DFT results

When Zn2La (Imma) is calculated with PBE, the average volume per atom is 23 Å^3/atom. In the lab, Zn2La (Imma) shows a volume of 23.00 Å³/atom (diffraction). When Bi2Ba4O (I4/mmm) is calculated with HSE06, the theoretical energy band gap is 1.1 eV. We ran r2SCAN+rVV10 on orthorhombic CuGeO3 (Pmma) and found that its theoretical energy band gap is 1.6 eV. When CuGeO3 (Pmma) is measured, the optical gap is 3.5 eV (roughly, at an unstated temperature, from the absorption edge). We ran PBE+U on CoBaF4 (I4_1/a) and found that its average volume per atom is 17 Å^3/atom. Experimentally, CoBaF4 (Cmc21) has a volume of 15.02 Å³/atom (diffraction). When WCuRa2O6 (I4/mmm) is calculated with r²SCAN, the largest local moment is 0.67 μB, the saturation magnetic polarisation Js is 0.00 T and the magnetic energy difference ΔE = E_other − EFM (lowest-energy other order) is -36 meV per magnetic atom. We ran r2SCAN+rVV10 on CuHg2InSe4 (Cm) and found that its net spin moment is 0.0 μ_B/atom. We ran PBE on Ba3Cr2O8 (R-3m) and found that its E_f is -2.5 eV/atom. We ran r²SCAN on CoCuSrF7 (C2/c) and found that its E_f is -2.7 eV/atom. We ran r²SCAN on Ba2BiH (R-3m) and found that its average volume per atom is 35 Å^3/atom. When Hg2K (Imma) is calculated with r²SCAN, the E_f is -0.3 eV/atom. Measurements on Hg2K (Imma) find a formation enthalpy of -20 kcal/mol, or -0.289 eV/atom (298 K). We ran r²SCAN on Na2K4TeO6 (P2_1/c) and found that its net spin moment is 0.0 μ_B/atom. When NiK2P2 (Cmcm) is calculated with r²SCAN, the density ρ is 2.63 g/cm³, the E_coh is 2.99 eV/atom and the N(EF) is 0.406 per eV per atom. When CeCuNTe (P4/nmm) is calculated with r²SCAN, the density ρ is 7.41 g/cm³, the decomposition energy (negative if stable) is -4 meV atom⁻¹ and the E_coh is 4.88 eV/atom. When Al3Re2Hf9 (P6_3/mmc) is calculated with r²SCAN, the density ρ is 12.38 g/cm³, the decomposition energy (negative if stable) is 108 meV atom⁻¹, the E_coh is 6.18 eV/atom and the N(EF) is 0.70 per eV per atom. We ran r²SCAN on Sn2Hf5Te3S9 (Cm) and found that its theoretical energy band gap is 0.8 eV. We ran r²SCAN on Pd4BaGe4 (I422) and found that its E_f is -0.5 eV/atom. When Pt2TlSe3 (R-3m) is calculated with r2SCAN+rVV10, the density ρ is 9.68 g/cm³, the decomposition energy (negative if stable) is 11 meV atom⁻¹ and the E_coh is 4.27 eV/atom. When CdNaP (P6_3/mmc) is calculated with r²SCAN, the density ρ is 4.08 g/cm³ and the E_coh is 2.24 eV/atom. When Rh6Nb2B (Fm-3m) is calculated with r²SCAN, the average volume per atom is 14 Å^3/atom. We ran HSE06 on SrLiC2N (P1) and found that its theoretical energy band gap is 3.4 eV. We ran HSEsol on Na3As (sodium arsenide) (P6_3/mmc) and found that its E_f is -0.5 eV/atom. When it is measured, the formation enthalpy is -205 kJ/mol (single crystal, 298.15 K). We ran r2SCANh on Na2FeO4 (sodium ferrate) (Cmcm) and found that its largest local moment is 1.35 μB, its saturation magnetic polarisation Js is 0.00 T and its magnetic energy difference ΔE = E_other − EFM (lowest-energy other order) is -4 meV per magnetic atom. When ZnMn2V (Fm-3m) is calculated with r²SCAN, the bulk modulus is 94 GPa. When Au3TlSe2 (P-3m1) is calculated with HSEsol, the net spin moment is 0.0 μ_B/atom.